First-principles data

ordered NaAgSe0.25S0.25Te0.5 (space group I4mm) / PET-MAD-S 1.6 (machine-learned potential) / volume: 23.2 Å³ per atom
As1 B4 Sb3 (space group P-43m) / GGA-PBEsol / volume: 17.1 Å³ per atom
HgCd2S2Se (space group P3m1) / GGA-PBEsol / volume: 26.0 Å³ per atom
sinoite (Si2N2O) / GGA-PBE / volume: 12.2 Å³ per atom [lab value: volume = 11.82 Å³/atom (diffraction)]